First-principles data

## triclinic barium manganese aluminum nitride Ba₂MnAlN₃ [P1̄]
r2SCAN meta-GGA results
volume: 17.9 Å³ per atom

## orthorhombic strontium zinc oxide SrZnO₂ [Pnma]
r²SCAN+U results
calculated band gap: 2.78 eV
expt.: SrZnO2 (Pnma): band gap 3.95 eV (nanostructure, optical absorption edge)

## cubic ordered Sr₀.₅Ca₁.₅MgIrO₆ [Pn3̄]
r2SCAN meta-GGA results
gain of the lowest order found, collinear or not, over the try's own: 6.0 meV per magnetic atom
gain of a non-collinear order with the crystal held: 2.6 meV per magnetic atom
angle between the nearest spins that lie on no one line: 95 °
gain of a non-collinear order over the lowest collinear one: 2.4 meV per magnetic atom
gain of a non-coplanar order over the lowest flat or collinear one: 0.0 meV per magnetic atom
magnetisation with spins free to turn: 0.00 T

## ScCoNi3As4 [P3m1]
r²SCAN+rVV10 results
volume: 15.0 Å³ per atom